YNb3C3 (Cm) / r²SCAN / formation enthalpy: -0.6 eV atom⁻¹
monoclinic IrSiTe (P2_1/c), spin polarization neglected / r²SCAN+rVV10 / formation enthalpy: -0.5 eV atom⁻¹
monoclinic lithium nickel dioxide (P2_1/c) / r²SCAN+U / formation enthalpy: -1.5 eV atom⁻¹; vs experimental value: LiNiO2 (R-3m): formation enthalpy = -593.2 kJ/mol (powder, 298 K, high-temperature oxide melt drop solution calorimetry)
tetragonal AlMn2O2F3 (P-4m2) / r²SCAN+U / formation enthalpy: -2.8 eV atom⁻¹
tetragonal Fe4CaN4 (I4/m) / r²SCAN / formation enthalpy: -0.4 eV atom⁻¹
trigonal Ta3N2 (P321) / r²SCAN / formation enthalpy: -1.1 eV atom⁻¹
cubic rubidium fluosilicate (Fm-3m) / r²SCAN+rVV10 / formation enthalpy: -3.5 eV atom⁻¹; vs experimental value: formation enthalpy = -2838 kJ/mol, or -3.268 eV/atom (single crystal, 298 K)
monoclinic NbTiMn2La3CaO12 (P2_1) / r²SCAN+U / formation enthalpy: -3.3 eV atom⁻¹
orthorhombic Fe3(PO4)(OH)6·3H2O (Cmc2_1) / r²SCAN+U+rVV10 / formation enthalpy: -1.4 eV atom⁻¹
TiSi2N4 (Pnma) / r²SCAN+rVV10 / formation enthalpy: -1.4 eV atom⁻¹
monoclinic SbI2Cl (P2_1) / r²SCAN+rVV10 / formation enthalpy: -0.6 eV atom⁻¹
Li2Lu3HfTa2O11N (P1) / r²SCAN / formation enthalpy: -3.2 eV atom⁻¹
tetragonal BiNi2Mg (P-4) / r²SCAN+rVV10 / formation enthalpy: 0.0 eV atom⁻¹
tetragonal Cu4LaO4 (P4/mmm), spin polarization neglected / r²SCAN+rVV10 / formation enthalpy: -1.4 eV atom⁻¹
orthorhombic silver tungsten oxide (Pnnm) / HSE06 / formation enthalpy: -1.3 eV atom⁻¹; vs experimental value: Ag2WO4 (phase not stated): formation enthalpy = -221.2 kcal/mol (298 K)
Sr3PbS (Cmcm) / r²SCAN / formation enthalpy: -1.3 eV atom⁻¹
orthorhombic In2Fe4NaSbO12 (Pmna) / r²SCAN+U / formation enthalpy: -1.8 eV atom⁻¹
orthorhombic IrHfAg2O5 (Pmn2_1) / r²SCAN / formation enthalpy: -1.6 eV atom⁻¹
rhombohedral IrMgO3 (R-3) / r²SCAN / formation enthalpy: -1.6 eV atom⁻¹
tetragonal Ta3N4 (I-4m2) / r²SCAN / formation enthalpy: -1.3 eV atom⁻¹
triclinic MoVS4F (P1) / r²SCAN+rVV10 / formation enthalpy: -1.3 eV atom⁻¹
trigonal Sn2MgSb2 (P-3m1), spin polarization neglected / r²SCAN+rVV10 / formation enthalpy: -0.1 eV atom⁻¹
triclinic Y16O23 (P1), spin polarization neglected / r²SCAN / formation enthalpy: -3.8 eV atom⁻¹
orthorhombic FeAcGe2 (Cmcm) / r²SCAN / formation enthalpy: -0.5 eV atom⁻¹
hexagonal-diamond germanium / r²SCAN / formation enthalpy: 0.0 eV atom⁻¹
rhombohedral tristrontium diarsenate (R-3m) / r²SCAN+rVV10 / formation enthalpy: -2.6 eV atom⁻¹; vs experimental value: formation enthalpy = -800.7 kcal/mol (single crystal, 298 K)
cubic Al6CuRu16Mn6V2Si (Fm-3m) / r²SCAN / formation enthalpy: -0.5 eV atom⁻¹
monoclinic RhMnBiSe4 (P2_1/m) / r²SCAN+rVV10 / formation enthalpy: -0.5 eV atom⁻¹
tetragonal ZnAu6Mn (P4/mbm) / r²SCAN / formation enthalpy: -0.2 eV atom⁻¹
monoclinic Mn4N3 (C2/m) / r²SCAN / formation enthalpy: -0.6 eV atom⁻¹
Mn11Pd21 (P4/mmm) / r²SCAN / formation enthalpy: -0.4 eV atom⁻¹
monoclinic VTi2Sr3N6 (P2_1/m) / PBEsol / formation enthalpy: -1.4 eV atom⁻¹